First-principles data

We ran GGA-PBEsol on Cr2CGe MAX phase (P6_3/mmc, #194) and found that its lattice constant a is 2.900 Å and its lattice constant c is 11.89 Å. Experimentally, Cr2CGe (P63/mmc) has a = 2.954, c = 12.08 Å (MAX phase). When Al4NiCoRu2 (R-3m, #166) is calculated with GGA-PBEsol, the lattice constant a is 4.118 Å and the lattice constant c is 20.16 Å. We ran PBE+D3(BJ) on NiClBr (R3m) and found that its lattice constant a is 3.550 Å, its lattice constant c is 17.59 Å, its density is 4.515 g/cm³, its mean distance to the nearest neighbour is 2.444 Å and its mean spacing of the layers is 5.864 Å. When Sb substituting for Se in WMoS2Se2 (P-6m2) (1 in 8) is calculated with r2SCAN+D3(BJ), the lattice constant a is 3.232 Å, the lattice constant c is 12.89 Å, the mean distance from the doped site to its 3 nearest neighbours is 2.766 Å and the change in volume per atom is 1.559 %. When Rb3BrI2 (P4/mmm, #123) is calculated with GGA-PBEsol, the lattice constant a is 4.266 Å, the lattice constant c is 12.81 Å, the density is 4.204 g/cm³, the mean distance to the nearest neighbour is 3.675 Å and the shortest distance between two atoms is 3.618 Å. When AlGa4P2As3 (R3m, #160) is calculated with GGA-PBEsol, the lattice constant a is 3.943 Å, the lattice constant c is 48.29 Å, the density is 4.542 g/cm³, the mean distance to the nearest neighbour is 2.395 Å and the shortest distance between two atoms is 2.356 Å. When Hf2PbBaO6 (Amm2, #38) is calculated with GGA-PBE, the lattice constant a is 8.352 Å, the lattice constant b is 5.899 Å, the lattice constant c is 5.953 Å, the density is 9.030 g/cm³ and the mean distance to the nearest neighbour is 2.185 Å. When ZnCd5Se3Te3 (Cm, #8) is calculated with r²SCAN, the lattice constant a is 16.49 Å, the lattice constant b is 4.432 Å and the lattice constant c is 10.53 Å. We ran r2SCAN+rVV10 on rhombohedral BN and found that its lattice constant a is 2.500 Å, its density is 2.340 g/cm³, its mean distance to the nearest neighbour is 1.444 Å and its mean spacing of the layers is 3.253 Å. Experimentally, it has a = 2.504, c = 10.01 Å (r-BN) and a density of 2.25 g/cm³ (rhombohedral). We ran GGA-PBE on AlFeLuO4 (Cm, #8) and found that its lattice constant a is 5.797 Å, its lattice constant b is 3.346 Å, its lattice constant c is 8.707 Å, its density is 6.490 g/cm³, its mean distance to the nearest neighbour is 1.955 Å and its mean distance from Al to its 5 nearest neighbours is 1.902 Å. When S incorporated on the N sublattice (SN) in rock-salt TiN (6.25% S-doped) is calculated with GGA-PBE, the lattice constant a is 4.301 Å, the mean distance from the doped site to its 6 nearest neighbours is 2.339 Å and the change in volume per atom is 3.819 %. We ran GGA-PBEsol on Si substituting for Al in ScZnAlO4 (R3m) (1 in 4) and found that its lattice constant a is 3.222 Å, its lattice constant c is 25.31 Å, its mean distance from the doped site to its 5 nearest neighbours is 1.762 Å and its change in volume per atom is 0.417 %. When Sr4As2O (I4/mmm, #139) is calculated with GGA-PBE, the lattice constant a is 4.872 Å, the lattice constant c is 16.44 Å, the density is 4.393 g/cm³, the mean distance to the nearest neighbour is 2.754 Å and the shortest distance between two atoms is 2.436 Å. Experimentally, it has a = 4.831 Å. We ran GGA-PBEsol on Pb incorporated on the In sublattice (PbIn) in InTi2N MAX phase (substitution level 1/8) and found that its lattice constant a is 3.060 Å, its lattice constant c is 13.88 Å, its mean distance from the doped site to its 12 nearest neighbours is 3.010 Å and its change in volume per atom is 0.461 %. When NaCl-type SnSb is calculated with r²SCAN, the lattice constant a is 6.138 Å. In experiments on it, a = 6.142 Å (cubic B1). When Al2Ga3As3Sb2 (R3m, #160) is calculated with GGA-PBEsol, the lattice constant a is 4.144 Å, the lattice constant c is 50.86 Å, the density is 4.818 g/cm³, the mean distance to the nearest neighbour is 2.495 Å and the shortest distance between two atoms is 2.447 Å. When Al incorporated on the Zn sublattice (AlZn) (site 1 of 3) in ordered Hg0.25Zn0.75Te (P3m1, #156) (16.7% Al-doped) is calculated with r²SCAN, the lattice constant a is 4.459 Å, the lattice constant c is 14.34 Å, the mean distance from the doped site to its 4 nearest neighbours is 2.676 Å and the change in volume per atom is 2.035 %. We ran r2SCAN+D3(BJ) on ZrHfS2Se2 (P-3m1, #164) and found that its lattice constant a is 3.705 Å and its lattice constant c is 12.04 Å. We ran r²SCAN on Ge substituting for Si in B20 CoSi (P213) (1 in 16) and found that its lattice constant a is 4.396 Å, its mean distance from the doped site to its 13 nearest neighbours is 2.549 Å and its change in volume per atom is 0.816 %. When Bi substituting for Ge in Si3C2Ge (P21) (1 in 4) is calculated with r²SCAN, the lattice constant a is 3.140 Å, the lattice constant b is 5.650 Å, the lattice constant c is 9.226 Å, the mean distance from the doped site to its 4 nearest neighbours is 2.671 Å and the change in volume per atom is 1.329 %. When ScGe2GaTe5 (P3m1, #156) is calculated with rVV10, the lattice constant a is 4.176 Å, the lattice constant c is 17.57 Å, the density is 5.617 g/cm³, the mean distance to the nearest neighbour is 2.869 Å and the mean distance from Ga to its 3 nearest neighbours is 2.747 Å. We ran GGA-PBE on ordered RuGe0.25Si0.75 (R3, #146) and found that its lattice constant a is 6.721 Å and its lattice constant c is 8.344 Å. We ran GGA-PBE on GaSc2N3 (P-3m1, #164) and found that its lattice constant a is 3.161 Å, its lattice constant c is 7.588 Å, its density is 5.100 g/cm³, its mean distance to the nearest neighbour is 2.210 Å and its shortest distance between two atoms is 2.183 Å. When Cl substituting for S in Zn2SSe (P-4m2) (1 in 8) is calculated with GGA-PBE, the lattice constant a is 3.993 Å, the lattice constant c is 5.623 Å, the mean distance from the doped site to its 4 nearest neighbours is 2.647 Å and the change in volume per atom is 2.785 %. When ThIrGa (P31m) is calculated with r²SCAN, the lattice constant a is 7.224 Å and the lattice constant c is 4.091 Å. When Se incorporated on the P sublattice (SeP) in ordered AlP0.5As0.5 (P3m1, #156) (1-in-9 doping, with +1.2% equibiaxial strain parallel to (0001)) is calculated with GGA-PBE, the lattice constant a is 4.011 Å, the lattice constant c is 6.474 Å, the mean distance from the doped site to its 4 nearest neighbours is 2.573 Å and the change in volume per atom is -0.183 %. We ran GGA-PBE on NbTiGe4 (C2, #5) and found that its lattice constant a is 3.711 Å, its lattice constant b is 14.39 Å and its lattice constant c is 3.749 Å. When Ti incorporated on the vanadium sublattice (Ti_V) in VCuLi2S4 (P-42m, #111) (substitution level 1/4) is calculated with GGA-PBEsol, the lattice constant a is 5.897 Å, the lattice constant c is 5.337 Å, the mean distance from the doped site to its 4 nearest neighbours is 2.249 Å and the change in volume per atom is 0.969 %. When C substituting for O in rutile HfO2 (P42/mnm) (1 in 16) is calculated with GGA-PBEsol, the lattice constant a is 4.871 Å, the lattice constant c is 3.226 Å, the mean distance from the doped site to its 3 nearest neighbours is 2.210 Å and the change in volume per atom is 1.592 %. When wurtzite SiGe (P63mc) is calculated with GGA-PBEsol, the lattice constant a is 3.913 Å, the lattice constant c is 6.460 Å, the density is 3.905 g/cm³, the mean distance to the nearest neighbour is 2.401 Å and the shortest distance between two atoms other than H is 2.401 Å. We ran GGA-PBEsol on Nb incorporated on the Sc sublattice (NbSc) in Hf5Sc (P-62m, #189) (substitution level 1/6) and found that its lattice constant a is 5.471 Å, its lattice constant c is 4.979 Å, its mean distance from the doped site to its 12 nearest neighbours is 3.103 Å and its change in volume per atom is -0.627 %. We ran GGA-PBE on Hg substituting for Al in Ti4AlGeC2 (P-6m2) (under -1.2% of biaxial strain in the (0001) plane (on the ordered crystal's own axes), 1 in 4) and found that its lattice constant a is 3.041 Å, its lattice constant c is 13.55 Å, its mean distance from the doped site to its 12 nearest neighbours is 2.986 Å and its change in volume per atom is 0.658 %.